Computed values

Calculations on the InBAs₂ (11-20) surface (No. 156) (d_slab = 5.6 Å) with PBEsol yield a density of states N(E) averaged over approximately EF ± 0.2 eV of 0.346 states/eV per atom.
Calculations on a freestanding sheet of ordered In₀.₂₅Ga₀.₇₅Se₀.₅S₀.₅ (No. 6) (1L nanosheet) with HSE06@PBE yield a calculated energy band gap of 2.81 eV.
With RPBE, we obtain for the tantalum monophosphide (11-20) surface (No. 187) (d_slab = 6.6 Å) (remark: doubtful: it includes the strain energy of another functional's geometry) a surface energy γ of 2.38 J/m2.
Calculations on MoSSe (No. 187) with HSE06@PBE yield a calculated widest DOS gap near the Fermi level EF of 1.158 eV and a calculated energy separation between the highest filled and lowest empty states of 1.158 eV. In the lab, MoSSe (P3m1) shows an optical gap of 1.68 eV (film, 1 layer, photoluminescence).
With PBEsol, we obtain for the MnPdTe₂ (11-20) surface (No. 164) (d_slab = 8.3 Å) an average nearest-neighbor distance ⟨dNN⟩ of 2.656 angstrom, a film thickness (nucleus to nucleus) of 6.428 angstrom and a minimum interatomic distance of 2.606 angstrom.
With LAK, we obtain for TiSnO4 (P21/c) (remark: doubtful: it includes the strain energy of another functional's geometry) a ΔHf of -2.55 eV per atom.
With PBE, we obtain for a neutral Te-on-Ga antisite in a sheet of GaTe (under +2.4% of biaxial strain in its plane, 36-atom cell) a thickness between the outermost atoms of 5.151 angstrom, an average nearest-neighbor outward relaxation at the defect site of 0.362 angstrom and a largest displacement of a host atom of 0.444 angstrom.
Calculations on VSnS₄ (No. 10) with SevenNet-0 (machine-learned potential) (remark: doubtful: it includes the strain energy of another functional's geometry) yield a ΔHf of -0.56 eV per atom.
With GLLB-SC, we obtain for the zinc-blende indium monophosphide (110) surface (No. 216) (d_slab = 12.6 Å) a calculated energy band gap of 1.96 eV. Measurements on bulk InP (sphalerite, F-43m) find a band gap of 1.3 eV.
With rev-vdW-DF2, we obtain for a freestanding sheet of rhombohedral germanium(II) selenide (3-layer) (remark: doubtful) a thickness between the outermost atoms of 9.445 angstrom and an average spacing between adjacent layers of 4.025 angstrom.
With MACE-MPA-0 (machine-learned potential), we obtain for Sr₂MgIn₃Ag₂ (No. 107) a ΔHf of -0.22 eV per atom.
Calculations on neutral antisite Ir on the Pd sublattice (IrPd) in Ir₂Pd (No. 139) (27-atom simulation cell, Pd-rich chemical potentials) with PBE yield an E_form of -0.21 eV.
Calculations on the PbSiGe₂ (11-20) surface (No. 156) (d_slab = 4.2 Å) with PBEsol yield a calculated energy band gap of 0.38 eV.
With WC, we obtain for the MgFeF₄ (100) surface (No. 65) (d_slab = 10.0 Å) a workfunction of 5.35 eV.
Calculations on the orthorhombic platinum monosilicide (010) surface (No. 62) (d_slab = 3.6 Å) with LDA (remark: doubtful: it includes the strain energy of another functional's geometry) yield a surface energy γ of 1.47 J/m2.
With WC, we obtain for ordered Mg₀.₅Cd₀.₅Al₁.₅In₀.₅S₄ (No. 160) a calculated energy band gap of 1.80 eV.
Calculations on As substituting for Se (AsSe) (site 2 of 3) in ordered CdSe₀.₇₅Te₀.₂₅ (No. 8) (1 of 12 replaced) with SevenNet-0 (machine-learned potential) yield a substitution energy of 1.24 eV.
Calculations on the TiPdGe (10-10) surface (No. 189) (d_slab = 15.1 Å) with PBEsol yield an average nearest-neighbor distance ⟨dNN⟩ of 2.537 angstrom, a film thickness (nucleus to nucleus) of 13.87 angstrom and a minimum interatomic distance of 2.416 angstrom.
With LDA, we obtain for a (111) slab of AuIn₂ (thickness ~11 Å, Si replacing the outermost In atoms) a calculated energy band gap of 0.00 eV.
Calculations on B substituting for C (BC) in anti-CdI2-type ditantalum carbide (1 of 9 replaced) with PBEsol yield a substitution energy of 0.71 eV.
With PBEsol, we obtain for a neutral H interstitial defect (Hᵢ) in SnGe₂ (No. 156) (24-atom simulation cell, Ge-rich chemical potentials) an E_form of 1.16 eV.
Calculations on the ordered CdSe₀.₈Te₀.₂ (100) surface (No. 119) (d_slab = 6.7 Å) with revPBE yield an IP of 5.32 eV.
With WC, we obtain for the L12 Cu₃Pt (111) surface (d_slab = 6.4 Å) (remark: doubtful) a density of states N(E) averaged over approximately EF ± 0.2 eV of 0.360 states/eV per atom.
With optB88-vdW, we obtain for Si3Ge2Sn (P3m1) a calculated energy separation between the highest filled and lowest empty states of 0.000 eV.